Calculated properties

Compound & Symmetry & Case & Theory & Remark & Result & measured \\
\hline
ScNbSi$_{2}$ & Pmc2$_{1}$ & Vac$_{Si}^{×}$ center (next to 4 Nb, 3 Sc and 2 Si), 32-atom supercell & DFT (r2SCAN) & - & density of states within about 0.4 eV of the Fermi level 0.395 states/eV per atom & - \\
ordered Ge$_{0.5}$Si$_{2.5}$N$_{4}$ & I$\bar{4}$ & O$_{i}^{×}$ center, 28-atom supercell & DFT-PBE & - & largest shift of a host atom 0.523 Å & - \\
Cd2SeTe & P3m1 & (11-20) surface, 6.8 Å film & DFT-PBEsol & doubtful: it includes the strain energy of another functional's geometry & surface energy 0.26 J/m² & - \\
Mg4ZnO5 & R-3m & neutral Zn-on-Mg antisite (site 2 of 2), 40-atom cell, from the pure elements & SevenNet-0 (machine-learned potential) & - & formation energy 2.71 eV & - \\
ordered W$_{0.5}$Mo$_{0.5}$SeTe & P$\bar{6}$m2 & Vac$_{W}^{×}$ center, 24-atom supercell & rev-vdW-DF2 & - & mean outward shift of the defect site's first shell of neighbours 0.031 Å; largest shift of a host atom 0.097 Å & - \\
Nb$_{4}$C$_{3}$(11$\bar{2}$0) slab & R$\bar{3}$m & 7.8 Å thick film & DFT-PBE & - & work function 3.63 eV & - \\
tetragonal rutile VO$_{2}$ & - & - & BLYP & doubtful: it includes the strain energy of another functional's geometry & formation energy -2.44 eV per atom & formation enthalpy -713 kJ/mol (tetragonal) \\
β-Si$_{3}$N$_{4}$(0001) slab & - & 4.4 Å thick film & r2SCAN+D4 & - & ionization potential 5.99 eV & - \\
ordered Si$_{0.5}$Ge$_{0.5}$ & P$\bar{3}$m1 & As$_{Ge}$ center (site 2 of 3), site fraction 1/24 & DFT-PBE & doubtful: the moment doesn't fit the electron count, so bands are partly filled on this k-mesh & net spin moment of the cell 0.551 μB; largest spin moment on one atom 0.020 μB & - \\
PAsO4 & Pnma & sheet, 2 layers & HSE06@PBE & - & computed band gap 5.93 eV & - \\
Cs$_{2}$ZrBr$_{3}$I$_{3}$ & R3m & Vac$_{Cs}^{×}$ center (site 2 of 2), 36-atom supercell & DFT-PBEsol & doubtful & net spin moment of the cell 0.339 μB; largest spin moment on one atom 0.021 μB & - \\
ordered Sn$_{0.3}$Ge$_{0.4}$Si$_{0.3}$ & Cm & - & DFT (r2SCAN) & - & lattice constant a 7.192 Å; lattice constant b 4.152 Å; lattice constant c 17.18 Å & - \\
ordered GeS$_{0.5}$Se$_{0.5}$ & - & Vac$_{S}^{×}$ center in a sheet, 32-atom supercell & PBE0@PBE & - & electron affinity 3.23 eV & - \\
GdFeO3-type SrRuO$_{3}$ & - & - & DFT-PBE & - & volume 12.5 Å³ per atom & volume 12.08 Å³/atom (diffraction) \\
Fe$_{4}$Ni(100) slab & C2/m & 5.8 Å thick film & DFT-PBE & - & surface energy 2.71 J/m² & - \\
NiAs2O6 & P-31m & (11-20) surface, 4.9 Å film & SevenNet-0 (machine-learned potential) & - & surface energy 0.88 J/m² & - \\
ZnSnO$_{3}$ & C2/m & - & MACE-MPA-0 (machine-learned potential) & - & volume 12.8 Å³ per atom & - \\
IrMn & P4/mmm & (110) surface, 3.7 Å film & DFT-PBEsol & - & work function 5.14 eV & - \\
zinc-blende ZnSe(110) slab & F$\bar{4}$3m & 4.1 Å thick film & hybrid DFT (HSE06) & - & ionization potential 6.47 eV & ionisation energy 6.82 eV ((110) face) \\
PtNiGeSi(100) slab & Pmn2$_{1}$ & 7.1 Å thick film & DFT-PBEsol & - & mean distance to the nearest neighbour 2.335 Å; distance between the film's outermost nuclei 5.432 Å; shortest distance between two atoms 2.260 Å & - \\
HfVGe & I4/mmm & (001) surface, 21.6 Å film & DFT-PBE & - & surface energy 1.88 J/m² & - \\
GaSe & - & Vac$_{Se}^{×}$ center in a sheet, 36-atom supercell & DFT (r2SCAN) & - & ionization potential 5.63 eV & - \\
Ga2NAs & R3m & (11-20) surface, 7.2 Å film & DFT-PBEsol & - & electron affinity 4.41 eV & - \\
CoNi & Pmmn & (001) surface, 12.8 Å film & MACE-MPA-0 (machine-learned potential) & - & surface energy 3.20 J/m² & - \\
alpha-GeSe & Pnma & sheet, 3 layers & rVV10 & - & mean distance to the nearest neighbour 2.602 Å; height between the outermost atoms 13.91 Å; mean spacing of the layers 5.634 Å & - \\
KPb2 & Fd-3m & - & DFT-PBEsol & doubtful & density of states within about 0.4 eV of the Fermi level 0.667 states/eV per atom & - \\
ordered Ge$_{0.0625}$Si$_{0.9375}$ & Cm & - & hybrid DFT (HSE06) & - & computed widest gap near the Fermi level 0.849 eV; computed gap between filled and empty levels 0.849 eV & - \\
HInO$_{2}$ & Pmn2$_{1}$ & - & DFT (r2SCAN) & - & lattice constant a 3.299 Å; lattice constant b 4.597 Å; lattice constant c 5.300 Å; density 6.109 g/cm³; mean distance to the nearest neighbour 1.432 Å; shortest distance between two atoms 1.030 Å & a = 3.27, b = 4.56, c = 5.26 Å (diffraction, on the paper's own axes), density 6.25 g/cm³ (X-ray density) \\
LuGaO3 & C2/m & - & DFT-PBEsol & - & lowest optical phonon at the zone centre (negative if imaginary) 42.53 cm⁻¹ & - \\
TaB$_{2}$ & - & film with its surfaces parallel to the (11$\bar{2}$0) planes, roughly 9 angstroms thick & DFT (LDA) & - & density of states within about 0.2 eV of the Fermi level 0.283 states/eV per atom & - \\
orthorhombic NaO4Cl & Cmcm & (001) surface, 7.1 Å film & DFT-PBEsol & - & ionization potential 7.65 eV & - \\
rock-salt LuN & - & - & PET-OMat-S+D3(BJ) (machine-learned potential) & - & volume 13.1 Å³ per atom & volume 13.53 Å³/atom (diffraction) \\